Simulation summary

- PdAu (space group R-3m, #166), neutral point defect V_Pd, periodic cell with 32 atoms: DFT (PBE) (remark: doubtful) density of states within about 0.4 eV of the Fermi energy 0.625 states/eV per atom
- ordered HfGe0.5Si0.5O4 (space group I-4, #82), neutral point defect V_O (next to 1 Ge), periodic cell with 24 atoms: PBE0@PBE calculated largest eigenvalue gap in the neighborhood of the Fermi level 5.194 eV, calculated ε(lowest unoccupied) − ε(highest occupied) 5.194 eV
- r-boron nitride, freestanding sheet, 1L: HSE06 hybrid DFT calculated bandgap energy 5.64 eV; vs measured: BN (R3m): optical gap = 6.15 eV (film, 1 layer, 4 K, deep-UV reflectance contrast)
- CdInAlO4 (space group R3m), neutral In vacancy, 28-atom cell: DFT (PBE) average outward relaxation of the first-neighbor shell around the defect 0.212 Å, maximum host-atom displacement 0.289 Å
- ordered Sn0.5Ge0.25Si0.25O2 (space group I-4, #82), neutral point defect Ge_Sn (4-fold site), 24-atom cell, μi = μi(pure element): DFT-LDA (remark: doubtful: it includes the strain energy of another functional's geometry) formation energy 1.04 eV
- magnesium oxide (MgO), film with its surfaces parallel to the (001) planes, about 8 Å thick, with zinc in place of the outermost magnesium: DFT (PBE) conduction band minimum below the vacuum level 3.51 eV
- InBP2 (space group R3m, #160): revPBE density of states within about 0.2 eV of the Fermi energy 0.067 states/eV per atom
- ordered Ta0.5Nb0.5N (space group Pmm2, #25), point defect O_N (next to 4 Nb and 2 Ta), 1 in every 16 substituted: PW91 (remark: doubtful: it includes the strain energy of another functional's geometry) substitution energy -0.53 eV
- Co4Ni3PtB4 (space group Amm2, #38): DFT (PBE) net spin moment 0.28 μ_B/atom
- MoSeTe (space group P-3m1, #164), freestanding sheet, 4 ML: PBE+D2 conduction band minimum below the vacuum level 3.68 eV
- Pb2SnSe2Te(100) slab (space group Imm2, #44), film 6.5 angstroms in thickness: DFT (PBEsol) calculated bandgap energy 0.00 eV
- ordered In0.5Al0.5As (space group P1, #1), neutral point defect V_In (site 2 of 3), periodic cell with 24 atoms: LAK (remark: doubtful: the moment doesn't fit the electron count, so bands are partly filled on this k-mesh) total spin magnetic moment of the cell 0.855 Bohr magnetons, maximum local spin moment 0.223 Bohr magnetons
- zinc-blende Si0.5Ge0.5, neutral point defect V_Si, 32-atom supercell, Si-rich conditions: PET-MAD-S 1.6 (machine-learned potential) formation energy 3.00 eV
- ordered Zr0.5Ti0.5Si(010) slab (space group Pmc21, #26), film 5.2 angstroms in thickness: RPBE (remark: doubtful: it includes the strain energy of another functional's geometry) surface energy per unit area 2.17 J/m²
- luzonite-type Al0.25Ga0.75As: r2SCAN meta-GGA largest normal-mode wavenumber at the simulation cell's Brillouin-zone center 362.2 cm-1, mixing energy relative to GaAs and AlAs in the F-43m structure 3.176 meV atom⁻¹
- Pb4SnSe5 (space group I4/mmm): PET-OMat-S (machine-learned potential) atomic volume 29.6 Å3/atom